Calculated properties

Formula & Symmetry & System & Method & Calculated VBM–CBM gap [eV] & lab value \\
\hline
rhombohedral AlZn$_{3}$ & No. 166 & (0001)-plane biaxial strain: +3% & LDA & 0.00 & - \\
triclinic Na$_{2}$CdZn$_{3}$AlGaSe$_{8}$ & No. 1 & - & AM05 & 1.54 & - \\
L12 TaIr3 & Pm-3m & - & BLYP & 0.00 & - \\
trigonal ZnCd$_{2}$Se$_{3}$ & No. 156 & -1% uniaxial deformation along [0001] & HSE06 & 1.62 & unstrained ZnCd2Se3 (alloy, P63mc): band gap 1.99 eV (295 K, photoluminescence) \\
NaGaAs & C2/m & - & HSE06 & 0.64 & - \\
monoclinic ordered In$_{2}$Se$_{2.5}$S$_{0.5}$ & No. 8 & +1.2% uniaxial deformation along [010] & LDA & 0.00 & - \\
tetragonal CuAgCl$_{2}$ & No. 115 & - & HSE06 & 1.98 & - \\
trigonal SbS & No. 164 & shear strain of +1.5% between the [11-20] and [0001] directions & rVV10 & 0.00 & - \\